Computed values

r2SCAN+U predicts that Cr7O12 in P312 has a maximum atomic magnetic moment μ_max of 2.48 μ_B, a magnetisation μ_0M of 0.77 T, a spin polarization ratio at the Fermi energy (absolute value) of 100 % and a FM stabilisation energy against the most favourable competing order of -52 meV per magnetic atom.

PBE+U gives LaAc3Fe4O12 in Pm a maximum atomic magnetic moment μ_max of 3.82 μ_B, a magnetisation μ_0M of 0.00 T and a FM stabilisation energy against the most favourable competing order of -286 meV per magnetic atom.

r2SCAN meta-GGA gives Sr2AlOsO6 in Fm-3m, #225 a maximum atomic magnetic moment μ_max of 1.30 μ_B, a magnetisation μ_0M of 0.00 T and a FM stabilisation energy against the most favourable competing order of -94 meV per magnetic atom.

DFT (PBEsol) gives AcNpO4 in P21/c (remark: the magnetic order is undecided) a maximum atomic magnetic moment μ_max of 1.70 μ_B, a magnetisation μ_0M of 0.25 T and a FM stabilisation energy against the most favourable competing order of 1 meV per magnetic atom.

r2SCAN meta-GGA gives MnGe2 in I4/mcm, #140 a maximum atomic magnetic moment μ_max of 2.69 μ_B, a magnetisation μ_0M of 0.00 T, a spin polarization ratio at the Fermi energy (absolute value) of 0.0 % and a FM stabilisation energy against the most favourable competing order of -18 meV per magnetic atom.

r2SCAN meta-GGA gives NbFe3Al6 in Pmm2, #25 a maximum atomic magnetic moment μ_max of 0.75 μ_B, a magnetisation μ_0M of 0.00 T and a spin polarization ratio at the Fermi energy (absolute value) of 25 %.

r2SCAN+U gives Mg3CoO4 in R-3m (remark: the magnetic order is undecided) a maximum atomic magnetic moment μ_max of 2.62 μ_B, a magnetisation μ_0M of 0.47 T and a FM stabilisation energy against the most favourable competing order of 0.0 meV per magnetic atom.

r2SCAN meta-GGA gives MnCo2B3 in Pnma a maximum atomic magnetic moment μ_max of 2.24 μ_B, a magnetisation μ_0M of 0.63 T, a spin polarization ratio at the Fermi energy (absolute value) of 16 % and a FM stabilisation energy against the most favourable competing order of 31 meV per magnetic atom.

r2SCAN+rVV10 predicts that UMn2BiN in P21/m, #11 (remark: the magnetic order is undecided) has a maximum atomic magnetic moment μ_max of 3.80 μ_B, a magnetisation μ_0M of 0.00 T, a spin polarization ratio at the Fermi energy (absolute value) of 0.0 % and a FM stabilisation energy against the most favourable competing order of -57 meV per magnetic atom.

r2SCAN+rVV10 gives FeOCl in P42/m a maximum atomic magnetic moment μ_max of 3.58 μ_B, a magnetisation μ_0M of 0.00 T and a FM stabilisation energy against the most favourable competing order of -325.2 meV per magnetic atom.

DFT (PBE) gives KPtF6 in R-3, #148 a maximum atomic magnetic moment μ_max of 0.36 μ_B, a magnetisation μ_0M of 0.09 T, a spin polarization ratio at the Fermi energy (absolute value) of 100 % and a FM stabilisation energy against the most favourable competing order of 13 meV per magnetic atom.

r2SCAN+U gives Li3CoF6 in C2/m, #12 (remark: the magnetic order is undecided) a maximum atomic magnetic moment μ_max of 3.18 μ_B, a magnetisation μ_0M of 0.00 T and a FM stabilisation energy against the most favourable competing order of 0.0 meV per magnetic atom.

r2SCAN+U gives FeVO(AsO4) in C2/c a maximum atomic magnetic moment μ_max of 3.48 μ_B, a magnetisation μ_0M of 0.24 T and a FM stabilisation energy against the most favourable competing order of -3 meV per magnetic atom.

DFT (PBE) predicts that CrH2 in Fm-3m has a maximum atomic magnetic moment μ_max of 1.18 μ_B, a magnetisation μ_0M of 0.00 T, a spin polarization ratio at the Fermi energy (absolute value) of 0.0 % and a FM stabilisation energy against the most favourable competing order of -68 meV per magnetic atom.

r2SCAN+U predicts that Pb2MnTeO6 in Fm-3m has a maximum atomic magnetic moment μ_max of 4.16 μ_B, a magnetisation μ_0M of 0.00 T and a FM stabilisation energy against the most favourable competing order of -40 meV per magnetic atom.

r2SCAN meta-GGA predicts that Fe3GaTe2 in P63/mmc, #194 (remark: the magnetic order is undecided) has a maximum atomic magnetic moment μ_max of 2.84 μ_B, a magnetisation μ_0M of 0.69 T, a spin polarization ratio at the Fermi energy (absolute value) of 13 % and a FM stabilisation energy against the most favourable competing order of 1 meV per magnetic atom. When it is measured, the ordered moment is 1.76 μB (for Fe, 2 K, saturation magnetisation) and the saturation moment per atom is 0.8039 μB (hexagonal layered, 2 K, SQUID magnetometry).